{"compound": "BaZnC₂O₆", "space_group": "R3̄m", "method": "MACE-MPA-0 (machine-learned potential)", "G_VRH [GPa]": 25.09, "aggregate Young's modulus Y (VRH) [GPa]": 67.65, "elastic constant C11 [GPa]": 161.2, "elastic constant C12 [GPa]": 77.13, "elastic constant C13 [GPa]": 39.96, "elastic constant C33 [GPa]": 83.83}
{"compound": "TaMo3S8", "space_group": "Imm2", "system": "+1% uniaxial strain along [001]", "method": "vdW-DF", "calculated bandgap energy [eV]": 0.00}
{"compound": "NaCl-type KH", "observed": "volume 23.15 Å³/atom (diffraction)", "method": "SevenNet-0 (machine-learned potential)", "cell volume per atom [A^3/atom]": 23.0}
{"compound": "TaVO₅", "space_group": "P2₁/m", "system": "-3% strain applied along the [100] axis", "observed": "unstrained TaVO5 (Pnma): volume 16.19 Å³/atom (diffraction)", "method": "PET-OMat-S (machine-learned potential)", "cell volume per atom [A^3/atom]": 13.0}
{"compound": "Fe₂Co₃Ag₃", "space_group": "P4mm", "method": "DFT-PBEsol", "theoretical density [g/cm³]": 9.689, "mean nearest-neighbour distance [angstrom]": 2.498, "lattice parameter a [angstrom]": 3.818, "c-axis lattice parameter [angstrom]": 7.197, "mean distance d_avg of the 12 nearest atoms from the Ag site [angstrom]": 2.749}
{"compound": "KAgSnF6", "space_group": "F-43m", "method": "PBE+D3(BJ)", "effective mass of electrons [m₀]": 0.52}
{"compound": "Fe₂PtNi", "space_group": "P2/m", "method": "DFT-PBE", "minimum first-shell coordination distance d_min of Fe [angstrom]": 2.600, "longest Fe bond length in the first coordination shell [angstrom]": 2.663}
{"compound": "InAuH₂O₄", "space_group": "Pm", "method": "DFT-PBEsol", "density of states N(E) averaged over approximately E_F ± 0.2 eV [states/eV per atom]": 0.298}
{"compound": "CSi₃O₈", "space_group": "Cmmm", "method": "SevenNet-0+D3(BJ) (machine-learned potential)", "E_f [eV atom⁻¹]": -1.85}
{"compound": "PtSe₂", "system": "nanosheet", "method": "revPBE", "CBM depth below vacuum [eV]": 4.36}
{"compound": "ZrPtS₄", "space_group": "P2/c", "method": "PET-OMAD-S+D3(BJ) (machine-learned potential)", "E − E(P2/m ordering) [meV per atom]": -2.599}
{"compound": "CdAg", "space_group": "Pm3̄m", "observed": "volume 18.46 Å³/atom (diffraction)", "method": "DFT-PBEsol", "cell volume per atom [A^3/atom]": 18.1}
{"compound": "MoVS4", "space_group": "P-6m2", "system": "+1.5% biaxial strain in the (0001) plane", "method": "LDA (VWN)", "density of states N(E) averaged over approximately E_F ± 0.2 eV [states/eV per atom]": 0.533, "largest atomic spin magnetic moment [μ_B]": 0.001}
{"compound": "PdNi₃Sn₂Si₂", "space_group": "Pm", "method": "DFT-PBE", "calculated bandgap energy [eV]": 0.00}
{"compound": "Sr2TiSnO6", "space_group": "I4/m", "system": "+2% uniaxial strain along [001]", "method": "SevenNet-l3i5 (machine-learned potential)", "cell volume per atom [A^3/atom]": 13.1}
{"compound": "ZrMoSeTe₃", "space_group": "P3m1", "method": "DFT-PBEsol", "density of states N(E) averaged over approximately E_F ± 0.2 eV [states/eV per atom]": 0.314}
{"compound": "Co₃NiSi₄", "space_group": "R3", "method": "DFT-PBEsol", "cell volume per atom [A^3/atom]": 10.7}
{"compound": "ordered In₀.₈₇₅Ga₀.₁₂₅Te₀.₁₂₅Se₀.₈₇₅", "space_group": "P3m1", "method": "PET-MAD-S 1.6+D3(BJ) (machine-learned potential)", "E_f [eV atom⁻¹]": -0.62}
{"compound": "ordered Sn₀.₅Ge₀.₅", "space_group": "P6₃mc", "system": "-2.4% strain applied along the [0001] axis", "method": "DFT-PBEsol", "cell volume per atom [A^3/atom]": 28.1}
{"compound": "HfTi₂Mo₃N₆", "space_group": "P3m1", "system": "-0.8% (0001) biaxial strain", "method": "DFT-r2SCAN", "cell volume per atom [A^3/atom]": 10.1}
{"compound": "Cd₄CrAlO₇", "space_group": "P6₃/mmc", "method": "DFT-r2SCAN", "largest atomic spin magnetic moment [μ_B]": 3.040}
{"compound": "ordered Cd₀.₅Zn₀.₅Se", "space_group": "R3m", "system": "in the CdZnS₂ lattice", "observed": "unstrained Cd0.5Zn0.5Se (alloy, F-43m): band gap 2.1 eV (experimental value quoted from Adachi's 2009 compilation)", "method": "PBE0@PBE", "calculated direct gap E_g,dir [eV]": 2.696}
{"compound": "CuPt-ordered In₀.₅Al₀.₅P", "observed": "In0.5Al0.5P (alloy, F-43m): smallest direct gap 2.61 eV (film, 6e+17 carriers per cm³, p-type cladding layer in laser structure, photoreflectance)", "method": "DFT (LDA)", "calculated direct gap E_g,dir [eV]": 1.228}
{"compound": "YSc2N3", "space_group": "I4/mmm", "system": "+1.6% biaxial strain in the (001) plane", "method": "HSEsol", "calculated direct gap E_g,dir [eV]": 1.313}